DFT results

We ran hybrid DFT (HSE06) on MoNiGe<sub>2</sub> [P4mm] (remark: doubtful: it includes the strain energy of another functional's geometry) and found that its formation enthalpy is 0.18 eV per atom.

When Ge<sub>2</sub>TeSe<sub>4</sub>S<sub>2</sub> [C2] (-3% uniaxial deformation along [010], cell otherwise fixed) is calculated with r2SCAN+rVV10 (remark: without LO-TO splitting), the maximum zone-center phonon frequency (no LO-TO splitting) is 330 cm⁻¹.

We ran DD-RSH-CAM on Tl<sub>2</sub>FBr [R-3m] (lattice fixed to that of Cs<sub>2</sub>FBr) and found that its calculated band gap E<sub>g</sub> is 4.33 eV.

We ran DFT (r2SCAN) on CsZnSb [R3m] and found that its V/N is 38.0 Å³ per atom.

When TaWSe<sub>3</sub>S [Pm] (biaxial ε<sub>∥</sub> = +1.5%, (001) plane) is calculated with r2SCAN+D3(BJ), the lowest Γ-point phonon frequency excluding acoustic modes (imaginary reported as negative) is 61.20 cm⁻¹.

When ScZrIr<sub>2</sub> [Cmmm] is calculated with DFT (PBEsol) (remark: without LO-TO splitting), the maximum zone-center phonon frequency (no LO-TO splitting) is 276 cm⁻¹.

When Ba<sub>2</sub>MgF<sub>6</sub> [P-3m1] is calculated with SevenNet-0+D3(BJ) (machine-learned potential), the bulk modulus K is 71 GPa.

We ran DFT (r2SCAN) on Zn<sub>5</sub>S<sub>2</sub>Se<sub>2</sub>Te [R3m] and found that its electron effective mass m* is 0.16 m0.

We ran DFT (PBEsol) on ordered Sr<sub>2</sub>Ge<sub>0.5</sub>Sn<sub>0.5</sub> [R-3m] and found that its elastic stiffness c13 is 19.06 GPa, its elastic stiffness c33 is 46.16 GPa, its elastic stiffness c44 is 20.35 GPa, its Poisson's ratio ν<sub>H</sub> in the Hill approximation is 0.253, its longitudinal sound speed in the polycrystalline material is 3.593 km s⁻¹ and its polycrystalline transverse sound velocity is 2.065 km s⁻¹.

When CsKHgO<sub>2</sub> [I4mm] is calculated with hybrid DFT (HSE06), the calculated band gap E<sub>g</sub> is 3.46 eV.

When In<sub>3</sub>GaAs<sub>2</sub>P<sub>2</sub> [Pmm2] is calculated with PET-OMAD-S+D3(BJ) (machine-learned potential), the highest Gamma-point phonon wavenumber of the calculated cell is 340.4 cm⁻¹ and the energy relative to the composition-weighted average of In<sub>3</sub>GaP<sub>4</sub> and In<sub>3</sub>GaAs<sub>4</sub> in their Pmm2 forms is 2.418 meV atom⁻¹.

We ran DFT (LDA) on TiIrSi [P-62m] and found that its N(E) within ~0.2 eV of E<sub>F</sub> is 0.683 states/eV per atom.

When V<sub>5</sub>Ru [Cmmm] (biaxial ε<sub>∥</sub> = -0.75%, (100) plane) is calculated with DFT (LDA), the N(E) within ~0.2 eV of E<sub>F</sub> is 0.937 states/eV per atom.

We ran HSE06+D3(BJ) on Hf<sub>2</sub>TaSe<sub>3</sub>Te<sub>3</sub> [P3m1] (biaxial ε<sub>∥</sub> = -4.5%, (0001) plane) and found that its calculated band gap E<sub>g</sub> is 0.00 eV.

When ordered Si<sub>0.5</sub>Ge<sub>0.125</sub>Sn<sub>0.375</sub> [P-43m] is calculated with hybrid DFT (HSE06), the lowest Γ-point phonon frequency excluding acoustic modes (imaginary reported as negative) is 76.05 cm⁻¹.

We ran DFT (LDA) on LaCoGa<sub>3</sub> [I4mm] and found that its N(E) within ~0.2 eV of E<sub>F</sub> is 0.775 states/eV per atom.

When La<sub>6</sub>Zn<sub>4</sub>AlSi [I4/mmm] is calculated with HISS, the N(E) within ~0.4 eV of E<sub>F</sub> is 0.659 states/eV per atom.

When Tl<sub>2</sub>SCl<sub>6</sub> [Immm] is calculated with DFT (PBEsol), the lowest Γ-point phonon frequency excluding acoustic modes (imaginary reported as negative) is 27.99 cm⁻¹, the average ε<sub>∞</sub> is 5.134 and the n<sub>avg</sub> (long-wavelength limit, mean over directions) is 2.266.

We ran PET-MAD-S 1.6 (machine-learned potential) on ordered Mg<sub>0.5</sub>Zn<sub>0.5</sub>S [P3m1] (ε_[1-100] = +2%, uniaxial) and found that its orientation-averaged phonon thermal conductivity at 300 K is 17.32 W/(m K), its phonon thermal conductivity perpendicular to the c-axis at 300 K is 18.70 W/(m K), its lattice thermal conductivity parallel to c (300 K) is 14.55 W/(m K) and its orientation-averaged phonon thermal conductivity at 300 K for isotopically pure material is 18.12 W/(m K).

We ran DFT (r2SCAN) on Mg2PtGaO6 [R3] and found that its formation enthalpy is -1.84 eV per atom.

When hexagonal gadolinium sesquioxide (shear strain of +2.25% between the [1-100] and [0001] directions) is calculated with DFT (r2SCAN), the lowest Γ-point phonon frequency excluding acoustic modes (imaginary reported as negative) is 103.5 cm⁻¹.

When Ba<sub>4</sub>PBr<sub>5</sub> [Immm] is calculated with PET-OMat-S (machine-learned potential), the bulk modulus K is 17 GPa.

We ran WC on NiIn<sub>2</sub> [Fm-3m] (+2% biaxial strain in (001), no Poisson relaxation) and found that its lowest Γ-point phonon frequency excluding acoustic modes (imaginary reported as negative) is 126.0 cm⁻¹.

We ran Stillinger-Weber (force field) on ZnCd<sub>4</sub>S<sub>3</sub>Te<sub>2</sub> [P1] and found that its bulk modulus K is 57 GPa.

We ran PET-OMat-S (machine-learned potential) on ZrIr<sub>2</sub>Pt [P4/mmm] and found that its formation enthalpy is -0.85 eV per atom.

We ran TPSS on Sr2AsBr [R-3m] (remark: doubtful) and found that its electron effective mass m* is 0.24 m0.

We ran PET-OMAD-S (machine-learned potential) on rhombohedral lanthanum aluminium oxide (ε_[0001] = -1.6%, uniaxial) and found that its V/N is 10.8 Å³ per atom. When unstrained LaAlO3 (R-3c) is measured, the volume is 10.85 Å³/atom (diffraction).

We ran GFN1-xTB (tight binding) on In<sub>5</sub>NP<sub>4</sub> [R3m] (ε_[0001] = -3%, uniaxial) and found that its total energy per atom referenced to zero strain is 5.889 meV atom⁻¹ and its uniaxial stress (tension positive) is -2.529 GPa.

When Ta<sub>6</sub>Mn<sub>4</sub>CoPd [I4/mmm] is calculated with BLYP (remark: doubtful: it includes the strain energy of another functional's geometry), the formation enthalpy is -0.15 eV per atom.

When Cs<sub>6</sub>B<sub>2</sub>AsP<sub>3</sub> [P1] is calculated with DFT (PBEsol), the V/N is 35.8 Å³ per atom.

We ran DFT (PBEsol) on NbVN<sub>2</sub> [Imm2] and found that its Poisson's ratio ν<sub>H</sub> in the Hill approximation is 0.221, its longitudinal sound speed in the polycrystalline material is 9.368 km s⁻¹, its polycrystalline transverse sound velocity is 5.605 km s⁻¹ and its Debye temperature from elastic wave velocities is 869.5 K.

When MgBi<sub>4</sub>O<sub>8</sub> [P-1] (biaxial ε<sub>∥</sub> = -1%, (001) plane) is calculated with HISS, the calculated minimum direct band gap is 2.834 eV, the total energy per atom referenced to zero strain is 1.761 meV atom⁻¹ and the mean biaxial stress (tension positive) is -1.911 GPa.